Simulation summary

According to GGA-PBEsol, ThPo2Br2 (space group C2/m) has a lowest optical-branch frequency at the BZ center (negative for an imaginary mode) of 39.96 cm-1. At the CAM-B3LYP level, monoclinic Cd4HgS2Se3 (space group Cm, No. 8) (remark: doubtful: it includes the strain energy of another functional's geometry) shows an energy relative to the composition-weighted average of Cd5S2Se3 and Hg5S2Se3 in their Cm forms of 24.31 meV atom⁻¹. At the r²SCAN+SOC level, neutral Zn on the Sr site (12-fold site) in monoclinic SrCa3Zn (space group Cm, No. 8) (30-atom host supercell, chemical potentials taken from the elemental phases) (remark: doubtful: it includes the strain energy of another functional's geometry) shows a formation energy E_f of 0.7 eV. According to HSE, the cubic MgGa3(111) surface (space group Pm-3m, No. 221) (film 9.5 angstroms in thickness) has a work function of 3.9 eV. According to N12, rhombohedral BTO has a calculated E_gap of 2.4 eV. Experiment gives BaTiO3 (tetragonal perovskite) a band gap of 3.2 eV (approximate value). At the r²SCAN level, monoclinic Pd4AuAl (space group C2/m, No. 12) shows a density of states within about 0.4 eV of the Fermi energy of 0.499 states/eV per atom. At the r²SCAN level, a Ca atom occupying a Sn lattice site (site 2 of 2) in rhombohedral tin(IV) sulfide (SnS2) (space group R-3m, No. 166) (1/12 substitution) (remark: doubtful: it includes the strain energy of another functional's geometry) shows an energy of substitution of -0.1 eV. According to HSE, the monoclinic Fe2Zr3Si4(010) surface (space group C2/m, No. 12) (film 5.8 angstroms in thickness) has a calculated E_gap of 0.0 eV. According to r²SCAN, the rhombohedral BaIrIn2(11-20) surface (space group R3m, No. 160) (film 7.0 angstroms in thickness) has a surface energy per unit area of 0.7 J/m^2. According to r²SCAN, MnFe3Zn2Al2 (space group Fmmm) has a mean interatomic distance between manganese and its 12 nearest neighbouring atoms of 2.635 Å. According to HSE, tetragonal Fe5GaAl4 (space group P4/mmm, No. 123) has a density of states within about 0.2 eV of the Fermi energy of 0.323 states/eV per atom, a spin polarization around the Fermi energy of -43.73 % and a maximum spin magnetic moment on a single atom of 2.482 μB. According to GGA-PBEsol, a neutral Si monovacancy (site 6 of 6) in triclinic Sn2Ge2Si3 (space group P1, No. 1) (cell size N_atoms = 28) has an average outward displacement of the defect's nearest neighbors of -0.443 Å and a maximum host-atom displacement of 0.616 Å. At the optB86b-vdW level, the rhombohedral InSbTe2(10-10) surface (space group R-3m, No. 166) (film 7.7 angstroms in thickness) (remark: doubtful: it includes the strain energy of another functional's geometry) shows a surface energy per unit area of 0.4 J/m^2. At the r²SCAN level, a Mn atom occupying a Cu lattice site (next to 6 Co and 6 Cu) in rhombohedral Co3Ag3Cu2 (space group R3m, No. 160) (with 12.5% manganese) shows a density of states within about 0.4 eV of the Fermi energy of 0.547 states/eV per atom, a spin polarization around the Fermi energy of -51.89 %, a net spin magnetization integrated over the cell of 26.43 μB and a maximum spin magnetic moment on a single atom of 3.752 μB. According to MN15-L, a Ca atom occupying an Ag lattice site in trigonal silver aluminium sulfide (AgAlS2) (space group P3m1, No. 156) (with 11.1% calcium) has a 589 nm reflectivity of 18.92 %, a real part of the complex refractive index at 589 nm of 2.538, a k at 589 nm of 0.060, a real part of the complex refractive index at 193 nm of 2.710 and a k at 193 nm of 1.368. At the HSE level, the tetragonal MgZr2Ir3(110) surface (space group P4/mmm, No. 123) (film 9.3 angstroms in thickness) (remark: doubtful: it includes the strain energy of another functional's geometry) shows a surface energy per unit area of 1.6 J/m^2. At the GGA-PBEsol level, a Ta atom occupying an Ag lattice site in rhombohedral silver indium diselenide (AgInSe2) (space group R-3m, No. 166) (1/13 substitution) shows a density of states within about 0.4 eV of the Fermi energy of 0.248 states/eV per atom. At the HSE level, tetragonal TiPd4Ni3Ge4 (space group P-42m, No. 111) (remark: doubtful: it includes the strain energy of another functional's geometry) shows a formation energy of -0.5 eV per atom. According to LDA, the (100) surface of MnFe2Pt8 (space group C2/m) (13.3 Å film) has a density of states within about 0.2 eV of the Fermi energy of 1.046 states/eV per atom, a spin polarization around the Fermi energy of -12.96 % and a maximum spin magnetic moment on a single atom of 3.624 μB. At the MS2 level, the orthorhombic CsAuS(100) surface (space group Cmcm, No. 63) (film 10.4 angstroms in thickness) shows an electron affinity (EA) of 2.0 eV. At the GFN1-xTB (tight binding) level, Ge2Si5C5Sn2 (space group R3m) shows a density of states within about 0.4 eV of the Fermi energy of 0.127 states/eV per atom. At the PET-OMat-S (machine-learned potential) level, the tetragonal Zr8Cu(100) surface (space group I4/mmm, No. 139) (film 9.5 angstroms in thickness) shows a surface energy per unit area of 1.7 J/m^2. At the r²SCAN level, the tetragonal MgGa2(110) surface (space group I4/mmm, No. 139) (film 6.4 angstroms in thickness) shows a work function of 3.9 eV. According to r²SCAN+D3(BJ), monoclinic Ba2GeO2S2 (space group P21/m, No. 11) has a volume per atom of 22 Å³ per atom. At the rVV10 level, a vanadium atom occupying a Bi lattice site in α-bismuth(III) selenide (1/14 substitution) (remark: doubtful) shows a calculated widest DOS gap near the Fermi level E_F of 0.337 eV and a calculated energy gap between occupied and unoccupied states of 0.000 eV. Experimentally, undoped Bi2Se3 (rhombohedral alpha, R-3m) has a band gap of 0.35 eV. At the r²SCAN level, a Cu atom occupying an Al lattice site in aluminum antimonide (AlSb) (1/27 substitution) shows an energy of substitution of 1.8 eV. According to r²SCAN, tetragonal Hf5Ru4Zn (space group P4/mmm, No. 123) has a unit-cell edge length a of 3.230 Å and a c lattice constant of 16.31 Å. According to r²SCAN, a neutral Ca vacancy in CaIn2TiO6 (space group R3) (40-atom cell, from the pure elements) has a formation energy E_f of 9.6 eV. According to PBE0-1/3, a Li atom occupying a Ca lattice site in monoclinic CaV2O5 (space group P21/m, No. 11) (1/4 substitution) has a calculated energy gap between occupied and unoccupied states of 0.000 eV. According to GGA-PBEsol, tetragonal Ta2IrRu5Si4 (space group I4/mmm, No. 139) has a calculated E_gap of 0.0 eV. According to r²SCAN, a neutral Sc monovacancy in hexagonal ScRh3B4 (space group P63/m, No. 176) (32-atom host supercell, chemical potentials taken from the elemental phases) has a formation energy E_f of 4.5 eV. According to GGA-PBEsol, TaMo3 (space group P4/mmm) has a density of states within about 0.4 eV of the Fermi energy of 0.512 states/eV per atom.